TiReS4 [P-6m2] | rev-vdW-DF2 | electronic DOS in a window of about ±0.2 eV centered on the Fermi energy: 0.786 states/eV per atom
Pd2Co3Si10 [R-3m] | r2SCAN meta-GGA | volume per atom: 13.7 A^3/atom
cubic Rb2SiF6 [Fm-3m], +0.5% uniaxial strain along [001] | DFT (PBE) (remark: doubtful) | direction-averaged hole mass m<sub>h</sub> (harmonic mean): 8.236 m_0
orthorhombic HfSiO<sub>4</sub> [Cmmm, #65] | SevenNet-l3i5 (machine-learned potential) | ΔE<sub>f</sub>: -2.92 eV atom⁻¹ [expt.: HfSiO4 (I41/amd): formation enthalpy -2050 kJ/mol (powder, 298 K, drop solution calorimetry)]